Computed values

Within r²SCAN+U, WO(PO4) in Pna21 (remark: without LO-TO splitting) is found to have a highest phonon wavenumber at q = 0 (without LO–TO splitting) of 1258 1/cm.

Within r²SCAN+U, the magnesium cobalt oxide Mg2Co3O8 in P63mc, #186 (remark: without LO-TO splitting) is found to have a highest phonon wavenumber at q = 0 (without LO–TO splitting) of 754 1/cm.

the platinum tin sulfide PtSnS4 in C2/m, #12 was studied in r²SCAN+rVV10 (remark: without LO-TO splitting), where its highest phonon wavenumber at q = 0 (without LO–TO splitting) equals 345 1/cm.

As measured, NdOF (R-3m) has a highest zone-centre phonon of 431.6 cm⁻¹ (powder, 1.7 K, Raman). rhombohedral NdOF in R-3m was studied in r2SCAN (remark: without LO-TO splitting), where its highest phonon wavenumber at q = 0 (without LO–TO splitting) equals 463 1/cm.

the barium strontium uranium oxide Ba2SrUO6 in P21/c, #14 was studied in r2SCAN (remark: without LO-TO splitting), where its highest phonon wavenumber at q = 0 (without LO–TO splitting) equals 713 1/cm.

ZnCu2SiSe2S2 in Fmm2, #42 was studied in r2SCAN (remark: without LO-TO splitting), where its highest phonon wavenumber at q = 0 (without LO–TO splitting) equals 458 1/cm.

layered perovskite NiRb2F4 was studied in r²SCAN+U (remark: without LO-TO splitting), where its highest phonon wavenumber at q = 0 (without LO–TO splitting) equals 389 1/cm.

ordered BaSe1.5S0.5 in P1, #1 was studied in r²SCAN+rVV10 (remark: without LO-TO splitting), where its highest phonon wavenumber at q = 0 (without LO–TO splitting) equals 356 1/cm.